Computed values

Formula; Space group; System; Method; Remark; Result; expt.
AlGaP2; P-4m2, No. 115; biaxially strained by -0.8% in the (110) plane; r²SCAN; -; ε⊥ (normal to the (110) plane) 0.742 %; -
AlAs2B; Pmn2_1, No. 31; -; GGA-PBEsol; -; calculated band gap 0.34 eV; -
NbWMo4; Cmm2; -; WC; -; electronic density of states near the Fermi level (within about 0.2 eV) 0.526 states/eV per atom; -
AuBiOSe; Cmme, No. 67; -; LDA; doubtful: it includes the strain energy of another functional's geometry; formation energy per atom -0.73 eV/atom; -
CdS5Zn4; R3m, No. 160; -; HSE; -; "ρ_calc 4.225 g/cm3; average nearest-neighbor distance 2.362 angstrom; cell length a 3.892 angstrom; cell length c 48.02 angstrom; average distance from the S site to its 4 nearest neighbors 2.391 angstrom"; -
TaW3; Ama2, No. 40; -; rMS-RPBEl; doubtful: it includes the strain energy of another functional's geometry; formation energy per atom 0.05 eV/atom; -
AgIn2LiS4; I-4, No. 82; -; WC; -; mean atomic volume 23.2 Å^3/atom; -
pyrite-type MgO2; -; biaxially strained by -3% in the (001) plane; LDA (VWN); -; calculated band gap 4.11 eV; MgO2 (Pa-3): optical gap = 4.41 eV (nanostructure, UV-Vis absorption)
H-phase AlNTi2; -; biaxially strained by -0.5% in the (0001) plane; GGA-PBEsol; -; mean atomic volume 12.8 Å^3/atom; -
wulfenite (MoO4Pb); -; at 9 gigapascals; PET-OMAD-S (machine-learned potential); -; mean atomic volume 13.3 Å^3/atom; MoO4Pb (I41/a) at ambient pressure: volume = 14.88 Å³/atom (diffraction)
Ta3Nb2Rh; P4/mmm; -; GGA-PBEsol; -; "lowest optical-branch frequency at the BZ center (negative for an imaginary mode) 73.49 cm^-1; phonon-induced electrical resistivity parallel to the basal plane at 300 K 15.90 uOhm cm; phonon-induced electrical resistivity in the c direction at 300 K 33.03 uOhm cm; electron-phonon coupling parameter 0.633; electronic MFP λe (T = 300 K) 5.359 nm"; -
Al3In3P2Sb4; P3m1, No. 156; at 3 gigapascals; GGA-PBEsol; -; lowest optical-branch frequency at the BZ center (negative for an imaginary mode) 24.76 cm^-1; -
AlBGa2P4; R3m, No. 160; -; AM05; doubtful: it includes the strain energy of another functional's geometry; formation energy per atom -0.26 eV/atom; -
PtSSe3Ti; P3m1, No. 156; -; HSE; doubtful; calculated band gap 0.42 eV; -
GePtSr2; Amm2, No. 38; -; GGA-PBEsol; -; mean atomic volume 27.7 Å^3/atom; -
Co3Mo; I4/mmm, No. 139; keeping the MoPt3 lattice; SevenNet-0 (machine-learned potential); -; lowest optical-branch frequency at the BZ center (negative for an imaginary mode) -123.0 cm^-1; -
Pt3Rh; Pm-3m, No. 221; -; PBEsol+DMFT; -; "largest long-lived d-shell local moment in the paramagnetic state 0.251 Bohr magnetons; max. d-shell μ_inst 1.298 Bohr magnetons; quasiparticle mass enhancement factor m*/mb 1.100"; -
SeTe2; R3m, No. 160; at 0.5 gigapascals; rev-vdW-DF2; -; "lowest optical-branch frequency at the BZ center (negative for an imaginary mode) 90.78 cm^-1; κl,avg (300 K) 3.046 W m-1 K-1; lattice thermal conductivity perpendicular to the c axis at 300 K 3.954 W m-1 K-1; lattice contribution to the c-axis thermal conductivity at 300 K 1.228 W m-1 K-1; lattice thermal conductivity (κxx + κyy + κzz)/3 at 300 K with one isotope per element 3.079 W m-1 K-1"; -
KN2Ta; I-42d, No. 122; -; r²SCAN; doubtful; me* 0.61 m_0; -
GeLi2MoN4; I-4, No. 82; -; HSE; without LO-TO splitting; top zone-centre optical mode 960 cm^-1; -
B2 MoW; -; -; GAM; -; "electronic density of states near the Fermi level (within about 0.2 eV) 0.489 states/eV per atom; mean Fermi speed 5.840 10⁵ m/s; relative energy E_rel (reference: Cmmm structure) -9.65 meV/atom"; -
Hf4Mo; I4/m, No. 87; -; HSE; -; mean atomic volume 21.3 Å^3/atom; -
CdZn4Se4Te; Imm2; -; GGA-PBEsol; -; me* 0.08 m_0; -
Cl6STl2; Immm, No. 71; -; GGA-PBEsol; -; "shear sound speed (polycrystalline) 1.422 km s⁻¹; Debye temperature from elastic constants 161.9 K"; -